| crystal | space group | method | result | observed |
|---|---|---|---|---|
| rhombohedral H5NaRb4 | R-3m, #166 | r²SCAN + SOC | valence spin splitting 0.00 meV; valence spin splitting coefficient α 0.00 eV Å; conduction spin splitting 0.00 meV; conduction spin splitting coefficient α 0.00 eV Å | - |
| orthorhombic NiPd3Sb2 | Ibam, #72 | DFT (r2SCAN) | reflectance (450 nm) 43 %; reflectance (550 nm) 51 %; reflectance (633 nm) 59 %; reflectance (650 nm) 60 % | - |
| monoclinic Au4Mg2Pd3 | C2/m, #12 | DFT (r2SCAN) | elastic constant (C46) -1.4 GPa | - |
| monoclinic Au2Rb2Se4Th | C2/m, #12 | r²SCAN+rVV10 | volume 28.2 Å³/atom | - |
| rhombohedral Ag3Bi3InSe8 | R-3m, #166 | r²SCAN+rVV10 | field gradient Vzz (Bi) 5.37 ×10²¹ V/m²; field gradient's asymmetry (Bi) 0.64; quadrupole coupling size (Bi) 54.8 MHz; highest NQR line (Bi) 8.82 MHz; field gradient Vzz (In) -0.72 ×10²¹ V/m²; field gradient's asymmetry (In) 0.00 | - |
| triclinic Cr2Mn3O24P6Sn | P1, #1 | r²SCAN+U | bulk over shear modulus 3.02; longitudinal sound speed 7.42 km/s; transverse sound speed 3.56 km/s; mean sound speed 4.00 km/s; Debye temperature 520 K; minimum lattice thermal conductivity 1.5 W/(m K) | - |
| Rb2Na2PaSe4 | C2/m | r²SCAN+rVV10 | energy above hull 46 meV/atom; cohesive energy 3.86 eV/atom; density 4.64 g/cm³; formation energy with spin-orbit coupling -1.459 eV/atom | - |
| RbCoSbF6 | P3 | r²SCAN+U | effective density of valence states at 300 K 5.2e+20 per cm³; distance to the next valence band of its spin 0.24 eV; distance to the valence top of the other spin 0.39 eV | - |
| triclinic Ba4O9Pd3 | P1, #1 | DFT (r2SCAN) | nearest neighbours (Pd–O) 1.96 Å; nearest neighbours (Ba–O) 2.53 Å | - |
| AcBeGaO4 | I-4 | DFT (r2SCAN) | electron mass (in the ab plane) 0.42 m_e; electron mass (along c) 0.39 m_e | - |
| Na3BaEu2BiSb2 | Amm2 | r²SCAN+rVV10 | largest spin moment within a sphere 6.97 μB; best other order less best altermagnet -2.0 meV per magnetic atom | - |
| tetragonal Bi2CaGa | P4/nmm, #129 | r²SCAN+rVV10 | nearest neighbours (Ga–Bi) 2.94 Å; nearest neighbours (Bi–Bi) 3.36 Å; nearest neighbours (Ca–Bi) 3.38 Å | - |
| orthorhombic Bi2ScSr2 | Ibam, #72 | hybrid DFT (HSE06) | calculated band gap 0.52 eV | - |
| orthorhombic Co6Ti5Zn | Immm, #71 | DFT (r2SCAN) | electrons per atom (filled shells, Ti 3d) 3.0; band centre from the Fermi level (filled shells, Ti 3d) -2.39 eV; electrons per atom (filled shells, Co 3d) 7.8; band centre from the Fermi level (filled shells, Co 3d) -2.41 eV; electrons per atom (filled shells, Zn 3d) 9.9; band centre from the Fermi level (filled shells, Zn 3d) -7.12 eV | - |
| tetragonal MgPdZn2 | I4/mmm, #139 | DFT (r2SCAN) | bulk modulus 106 GPa | - |
| tetragonal AuCl6HRb2 | I4/mmm, #139 | r²SCAN+rVV10 | field gradient Vzz (Rb) 0.31 ×10²¹ V/m²; field gradient's asymmetry (Rb) 0.00; quadrupole coupling size (Rb) 0.995 MHz; highest NQR line (Rb) 0.498 MHz; field gradient Vzz (H) 0.46 ×10²¹ V/m²; field gradient's asymmetry (H) 0.00 | - |
| orthorhombic Br3CeCl | Imma, #74 | r²SCAN+rVV10 | energy of formation -1.83 eV/atom | - |
| Cd3AsI2Cl | Pm | hybrid DFT (HSE06) | calculated least direct gap 1.72 eV; calculated band gap with spin-orbit coupling 1.68 eV; calculated least direct gap with spin-orbit coupling 1.68 eV | - |
| rhombohedral ErMo6S8 | R-3, #148 | DFT (r2SCAN) | interband ε2 (0.5 eV) 7.8; interband ε2 (0.75 eV) 3.1; interband ε2 (1 eV) 2.1; interband ε2 (1.25 eV) 1.7; interband ε2 (1.5 eV) 4.3; interband ε2 (2 eV) 15 | - |
| monoclinic O8P2PbTc | C2/m, #12 | DFT (r2SCAN) | sizes of spin moments (with spin-orbit coupling, Tc) 1.67 μB | - |
| tetragonal La2MgNi | P4/mmm, #123 | DFT (r2SCAN) | states at the Fermi level 0.74 per eV per atom | - |
| monoclinic NbTa | P2_1/m, #11 | DFT (r2SCAN) | shear modulus 48.2 GPa; Young's modulus 133 GPa; Poisson ratio 0.38; density 12.6 g/cm³; hydrostatic bulk modulus 189 GPa; universal anisotropy index 0.11 | - |
| monoclinic Ge2PtSe3Y6 | C2/m, #12 | r²SCAN+rVV10 | calculated band gap 0.00 eV | - |
| BiSb3Te6 | Cm | r²SCAN+rVV10 | shear modulus 19.5 GPa; Young's modulus 48.3 GPa; Poisson ratio 0.24; density 6.66 g/cm³; hydrostatic bulk modulus 28.1 GPa; universal anisotropy index 1.7 | BiSb3Te6 (alloy, R-3m): bulk modulus = 39 GPa (ultrasonic pulse-echo); Bi0.5Sb1.5Te3 (alloy, R-3m): shear modulus = 21.1 GPa (initial sample before powdering, 4 mass% excess Te, ultrasonic), Young's modulus = 48 GPa (polycrystal, ball milled, spark plasma sintered, grain size about 0.5 um, PEM), Poisson's ratio = 0.28 (polycrystal, hot pressed) |